Simulation summary

Within PBEsol, CaCd2 in P6/mmm is found to have a volume of 24.9 Å³/atom. Within LAK, 2H-SiC in P63mc (+0.75% biaxial strain in the (0001) plane) is found to have a volume of 10.6 Å³/atom. Experimentally, unstrained SiC (P63mc) has a volume of 10.34 Å³/atom (diffraction). molybdenum monophosphide in P63/mmc, hexagonal was studied in MACE-MPA-0 (machine-learned potential), where its volume equals 14.2 Å³/atom. Experimentally, MoP (P-6m2) has a volume of 14.35 Å³/atom (diffraction). AsSbSTe2 in R3m was studied in PBE+D3(BJ), where its volume equals 26.0 Å³/atom.